First-principles data

r²SCAN-L predicts that calcium aluminum silicon nitride (Cc) has an energy of formation of -1.42 eV/atom. DFT-PBE gives hexagonal Pd2Ge (P-62m) a volume of 15.4 Å³/atom. DFT-HSE06 gives AgPd(IO3)3 (P-1) (remark: it relaxed far from the starting structure) a calculated least direct gap of 3.50 eV. r²SCAN+U predicts that Ca3Fe2Si3O12 (Ia-3d) has a volume of 11.0 Å³/atom. Measurements on it find a volume of 10.95 Å³/atom (200 K, diffraction). revPBE+D3 gives cesium tetrachlorocuprate(II) (Pnma) an energy of formation of -1.48 eV/atom. r²SCAN+D4 gives Magnéli phase tetratitanium heptaoxide (remark: in its own antiferromagnetic order) a net moment of 0.00 μB/atom. optB86b-vdW gives tetragonal potassium dioxide (I4/mmm) a lattice constant a of 3.858 Å and a lattice constant c of 6.655 Å. Experiment gives it a = 4.033, c = 6.699 Å (diffraction). vdW-DF2 predicts that α-Sb5O7I has an energy of formation of -1.37 eV/atom. PBE+U gives thiospinel manganese thiochromite a lattice constant a of 10.272 Å. Experimentally, it has a = 10.07 Å (spinel). G0W0@r²SCAN gives alpha-gallium trifluoride (structure relaxed at the r²SCAN level) a calculated band gap of 10.19 eV. In the lab, GaF3 (R-3c) shows a band gap of 9.6 eV (rhombohedral). DFT-r2SCAN predicts that BT4 (Pmmn) has a static permittivity of 46.6. Measurements on BaTi4O9 (Pmmn) find a static permittivity of 40 (ceramic, approximate, microwave frequency). G0W0 and the Bethe-Salpeter equation, for the lowest exciton, which may be dark or indirect predicts that B2 caesium bromide (r2SCAN+rVV10 optimized structure) has a calculated optical gap of 6.77 eV. When it is measured, the band gap is 7.3 eV. BLYP gives CsCl-type RhGd a spin moment of Gd of 6.94 μB and a spin moment of Rh of 0.00 μB. SCAN predicts that orthorhombic calcium silicon nitride has an energy of formation of -1.45 eV/atom. optB88-vdW predicts that Au2V (Cmcm) (remark: in its own antiferromagnetic order) has a net moment of 0.00 μB/atom. vdW-DF-cx gives lanthanum copper oxysulfide (P4/nmm) a lattice constant a of 3.952 Å and a lattice constant c of 8.371 Å. Experiment gives it a = 3.999, c = 8.53 Å (X-ray diffraction). MACE-MPA-0 (a learned potential that was trained on PBE), at its own relaxed structure and not DFT's predicts that Zr2Ga (I4/mcm) has an energy of formation of -0.47 eV/atom. Measurements on Zr2Ga (I4/mcm) find a formation enthalpy of -160.2 kJ/mol (powder, high-temperature direct synthesis calorimetry). PBE+D3 predicts that D022 Pt3V has a volume of 14.5 Å³/atom. In experiments on it, the volume is 14.36 Å³/atom (diffraction). B3LYP gives Cs2Ba3P4O14 (P2_12_12_1) an energy of formation of -2.81 eV/atom. PBE+D3 gives pentaniobium trisilicide (I4/mcm) a volume of 15.7 Å³/atom. In the lab, it shows a volume of 16.03 Å³/atom (diffraction). revPBE+D3 predicts that chalcopyrite copper aluminum sulfide has a lattice constant a of 5.239 Å and a lattice constant c of 10.377 Å. In experiments on it, a = 5.323, c = 10.44 Å (chalcopyrite, 298 K). r²SCAN0 predicts that Cs2Sb (Pnma) has a calculated least direct gap of 1.59 eV. r²SCAN+D4 predicts that SrFe12O19 (P63/mmc) has a net moment of 0.62 μB/atom. Experiment gives SrFe12O19 (P63/mmc) a saturation moment per atom of 0.631 μB (M-type hexagonal ferrite, low temperature). RPBE gives BiMn2O5 (Pbam) an energy of formation of -1.46 eV/atom.